Calculated properties

PBE predicts that In3Ga4As3Sb4 [R3m] (-1.5% uniaxial strain along [0001]) has an a-axis lattice constant of 4.401 Å, a lattice parameter c of 74.19 Å, a density of 5.343 g/cm^3, an average nearest-neighbor distance ⟨dNN⟩ of 2.620 Å, a shortest Ga–neighbor distance in the first coordination shell of 2.475 Å and a distance from gallium to the furthest atom in its first coordination sphere of 2.687 Å.
PBEsol gives a sheet of Mg2H2O3 an a-axis lattice constant of 3.062 Å, a height difference Δz between the highest and lowest atoms of 6.443 Å, a shortest O–neighbor distance in the first coordination shell of 0.967 Å and a distance from oxygen to the furthest atom in its first coordination sphere of 2.145 Å.
r²SCAN predicts that MoNbC2 [Pmm2] has an a-axis lattice constant of 2.846 Å, a lattice parameter b of 2.984 Å, a lattice parameter c of 5.162 Å, a density of 8.061 g/cm^3, an average nearest-neighbor distance ⟨dNN⟩ of 2.212 Å and a shortest C–neighbor distance in the first coordination shell of 2.188 Å.
PBEsol gives TiSi2C3 [P3m1] (biaxially strained by -3% in the (0001) plane) an a-axis lattice constant of 3.053 Å, a lattice parameter c of 15.86 Å, a density of 3.632 g/cm^3, an average nearest-neighbor distance ⟨dNN⟩ of 1.883 Å, a shortest C–neighbor distance in the first coordination shell of 1.862 Å and a distance from carbon to the furthest atom in its first coordination sphere of 2.072 Å.
PBEsol predicts that Ge3Si3N8 [R3] (biaxially strained by -4.5% in the (0001) plane) has an a-axis lattice constant of 8.950 Å, a lattice parameter c of 5.901 Å, a density of 5.041 g/cm^3, an average nearest-neighbor distance ⟨dNN⟩ of 1.730 Å, a shortest N–neighbor distance in the first coordination shell of 1.709 Å and a distance from nitrogen to the furthest atom in its first coordination sphere of 1.830 Å.
PBE predicts that B2 CsH has an a-axis lattice constant of 3.858 Å, a density of 3.871 g/cm^3, an average nearest-neighbor distance ⟨dNN⟩ of 3.342 Å, a shortest Cs–neighbor distance in the first coordination shell of 3.342 Å and a distance from cesium to the furthest atom in its first coordination sphere of 3.342 Å. In the lab, CsH (Pm-3m) shows a = 3.82 Å (powder, 100 K). In the lab, CsH (cubic, Fm-3m) shows a density of 3.41 g/cm³.
PBE gives Y3Mn4Ga4 [Immm] an a-axis lattice constant of 4.388 Å, a lattice parameter b of 6.689 Å and a lattice parameter c of 14.14 Å.
rev-vdW-DF2 predicts that MoWSe2Te2 [Pm] (+2% [100] uniaxial strain) has an a-axis lattice constant of 6.200 Å, a lattice parameter b of 3.385 Å, a lattice parameter c of 13.49 Å, a density of 8.133 g/cm^3, an average nearest-neighbor distance ⟨dNN⟩ of 2.647 Å and a shortest Se–neighbor distance in the first coordination shell of 2.538 Å.
PBE predicts that cubic TiS2 [Fd-3m] has an a-axis lattice constant of 9.817 Å, a density of 3.145 g/cm^3, an average nearest-neighbor distance ⟨dNN⟩ of 2.433 Å, a shortest Ti–neighbor distance in the first coordination shell of 2.433 Å and a distance from titanium to the furthest atom in its first coordination sphere of 2.433 Å. Experimentally, TiS2 (P-3m1) has a density of 3.22 g/cm³ (293 K).
PBEsol gives ZrCo6SiGe5 [P6mm] (biaxially strained by +1.5% in the (0001) plane) an a-axis lattice constant of 5.038 Å, a lattice parameter c of 7.615 Å, a density of 8.293 g/cm^3, an average nearest-neighbor distance ⟨dNN⟩ of 2.411 Å, a shortest Ge–neighbor distance in the first coordination shell of 2.389 Å and a distance from germanium to the furthest atom in its first coordination sphere of 2.625 Å.
PBE gives AlGa4YN6 [P3m1] an a-axis lattice constant of 3.284 Å, a lattice parameter c of 16.15 Å, a density of 5.269 g/cm^3 and an average nearest-neighbor distance ⟨dNN⟩ of 1.980 Å.
rVV10 gives GeS [Fm-3m] an a-axis lattice constant of 5.508 Å, a density of 4.161 g/cm^3, an average nearest-neighbor distance ⟨dNN⟩ of 2.754 Å and a closest interatomic contact involving germanium of 2.754 Å. Measurements on GeS (amorphous) find a density of 3.31 g/cm³.
PBEsol gives NbTiGe2Si2 [C2] (-0.5% [100] uniaxial strain) an a-axis lattice constant of 4.854 Å, a lattice parameter b of 8.417 Å, a lattice parameter c of 4.975 Å, a density of 6.394 g/cm^3, an average nearest-neighbor distance ⟨dNN⟩ of 2.574 Å and a shortest Ge–neighbor distance in the first coordination shell of 2.559 Å.
PBE predicts that GeSiO4 [P21/c] (biaxially strained by -2.4% in the (010) plane) has an a-axis lattice constant of 5.047 Å, a lattice parameter b of 4.478 Å, a lattice parameter c of 5.046 Å, a density of 5.265 g/cm^3, an average nearest-neighbor distance ⟨dNN⟩ of 1.774 Å and a shortest Si–neighbor distance in the first coordination shell of 1.746 Å.
PBE gives Sr2H3I [P-3m1] (+2% [1-100] uniaxial strain) an a-axis lattice constant of 4.304 Å, a lattice parameter c of 7.699 Å, a density of 4.162 g/cm^3, an average nearest-neighbor distance ⟨dNN⟩ of 2.675 Å, a shortest Sr–neighbor distance in the first coordination shell of 2.467 Å and a distance from strontium to the furthest atom in its first coordination sphere of 2.499 Å. Measurements on unstrained Sr2H3I (P-3m1) find a = 4.26, c = 7.749 Å.
r²SCAN gives PbTl4Te3 [I4/mcm] an a-axis lattice constant of 8.961 Å, a lattice parameter c of 13.31 Å, a density of 8.747 g/cm^3, an average nearest-neighbor distance ⟨dNN⟩ of 3.224 Å, a shortest Tl–neighbor distance in the first coordination shell of 3.190 Å and a distance from thallium to the furthest atom in its first coordination sphere of 3.698 Å. In experiments on it, a = 8.841 Å (tetragonal) and the density is 9.161 g/cm³ (tetragonal, calculated from measured lattice parameters, X-ray).
PBEsol predicts that CuMn [R-3m] (remark: doubtful) has an a-axis lattice constant of 2.442 Å, a lattice parameter c of 12.72 Å, a density of 8.986 g/cm^3 and an average nearest-neighbor distance ⟨dNN⟩ of 2.442 Å.
PBE+D3(BJ) gives MoW3Te8 [Pm] an a-axis lattice constant of 6.282 Å, a lattice parameter b of 3.487 Å, a lattice parameter c of 13.47 Å, a density of 9.388 g/cm^3, an average nearest-neighbor distance ⟨dNN⟩ of 2.742 Å and a conventional unit cell angle β of 90.05 degrees.
PBE predicts that a sheet of HfPt2SSe5 (-2% uniaxial strain along a shortest lattice vector) has an a-axis lattice constant of 3.654 Å, a lattice parameter b of 18.78 Å, an average nearest-neighbor distance ⟨dNN⟩ of 2.520 Å, a height difference Δz between the highest and lowest atoms of 3.236 Å, a shortest Hf–neighbor distance in the first coordination shell of 2.512 Å and a distance from hafnium to the furthest atom in its first coordination sphere of 2.770 Å.
PBEsol predicts that GaB3As2Sb2 [P3m1] has an a-axis lattice constant of 3.668 Å, a lattice parameter c of 12.29 Å, a density of 5.747 g/cm^3, an average nearest-neighbor distance ⟨dNN⟩ of 2.177 Å, a shortest Ga–neighbor distance in the first coordination shell of 2.358 Å and a distance from gallium to the furthest atom in its first coordination sphere of 2.620 Å.
rev-vdW-DF2 predicts that ZnSn7O8 [Cm] (+1% [100] uniaxial strain) has an a-axis lattice constant of 5.274 Å, a lattice parameter b of 4.467 Å, a lattice parameter c of 23.43 Å, a density of 6.192 g/cm^3, an average nearest-neighbor distance ⟨dNN⟩ of 2.139 Å and a shortest Sn–neighbor distance in the first coordination shell of 2.143 Å.
PBE gives GeSi2O6 [C222] an a-axis lattice constant of 5.167 Å, a lattice parameter b of 9.104 Å, a lattice parameter c of 5.698 Å, a density of 2.785 g/cm^3, an average nearest-neighbor distance ⟨dNN⟩ of 1.637 Å and a shortest Ge–neighbor distance in the first coordination shell of 1.744 Å.
PBEsol gives WPO5 [Pnma] an a-axis lattice constant of 11.23 Å, a lattice parameter b of 5.323 Å, a lattice parameter c of 6.642 Å, a density of 4.933 g/cm^3, an average nearest-neighbor distance ⟨dNN⟩ of 1.624 Å and a shortest W–neighbor distance in the first coordination shell of 1.859 Å. Experiment gives WPO5 (Pnma) a = 11.188, b = 5.228, c = 6.558 Å (single crystal, single-crystal X-ray diffraction at room temperature, on the paper's own axes).
PBE predicts that Ta3NbP4 [Pm] has an a-axis lattice constant of 6.046 Å, a lattice parameter b of 3.359 Å, a lattice parameter c of 6.419 Å, a density of 9.676 g/cm^3, an average nearest-neighbor distance ⟨dNN⟩ of 2.498 Å and a conventional unit cell angle β of 90.02 degrees.
PBEsol predicts that L10 CuAu (biaxially strained by -1% in the (001) plane) has an a-axis lattice constant of 2.772 Å, a lattice parameter c of 3.737 Å, a density of 15.06 g/cm^3, an average nearest-neighbor distance ⟨dNN⟩ of 2.708 Å, a shortest Au–neighbor distance in the first coordination shell of 2.708 Å and a distance from gold to the furthest atom in its first coordination sphere of 2.772 Å. Experiment gives unstrained CuAu (tetra-auricupride, P4/mmm) a density of 15.03 g/cm³. Experiment gives unstrained CuAu (P4/mmm) a = 2.8, c = 3.67 Å (diffraction).
PBE gives VWHfC3 [P3m1] an a-axis lattice constant of 3.125 Å, a lattice parameter c of 7.543 Å, a density of 11.70 g/cm^3 and an average nearest-neighbor distance ⟨dNN⟩ of 2.172 Å.
LDA gives Hf2Ru2AsP [P-6] (-1% biaxial strain in the (0001) plane) an a-axis lattice constant of 6.311 Å, a lattice parameter c of 7.746 Å, a density of 12.40 g/cm^3, an average nearest-neighbor distance ⟨dNN⟩ of 2.494 Å, a shortest P–neighbor distance in the first coordination shell of 2.368 Å and a distance from phosphorus to the furthest atom in its first coordination sphere of 2.701 Å.
PBEsol predicts that In2Zr4BO [P-3m1] (at 6 GPa) has an a-axis lattice constant of 3.337 Å, a lattice parameter c of 14.37 Å, a density of 7.443 g/cm^3, an average nearest-neighbor distance ⟨dNN⟩ of 2.468 Å, a shortest In–neighbor distance in the first coordination shell of 3.030 Å and a distance from indium to the furthest atom in its first coordination sphere of 3.337 Å.
PBE predicts that Ti2CaBaO6 [P4mm] has an a-axis lattice constant of 3.890 Å, a lattice parameter c of 8.629 Å, a density of 4.693 g/cm^3, an average nearest-neighbor distance ⟨dNN⟩ of 2.025 Å, a shortest Ba–neighbor distance in the first coordination shell of 2.751 Å and a distance from barium to the furthest atom in its first coordination sphere of 2.800 Å.
PBEsol predicts that Al2InSc3N6 [Cm] (biaxially strained by -0.75% in the (001) plane) has an a-axis lattice constant of 15.83 Å, a lattice parameter b of 3.077 Å, a lattice parameter c of 5.400 Å, a density of 5.189 g/cm^3, an average nearest-neighbor distance ⟨dNN⟩ of 2.129 Å and a shortest In–neighbor distance in the first coordination shell of 2.202 Å.
PBEsol predicts that PtTi3Si4 [Pm] (-2% [001] uniaxial strain) has an a-axis lattice constant of 4.953 Å, a lattice parameter b of 3.747 Å, a lattice parameter c of 6.203 Å, a density of 6.510 g/cm^3, an average nearest-neighbor distance ⟨dNN⟩ of 2.471 Å and a shortest Ti–neighbor distance in the first coordination shell of 2.497 Å.
PBE gives TiSiC2 [P63mc] (+0.8% biaxial strain in the (11-20) plane) an a-axis lattice constant of 3.208 Å, a lattice parameter c of 10.81 Å, a density of 3.468 g/cm^3, an average nearest-neighbor distance ⟨dNN⟩ of 1.947 Å, a shortest Si–neighbor distance in the first coordination shell of 1.924 Å and a distance from silicon to the furthest atom in its first coordination sphere of 1.943 Å.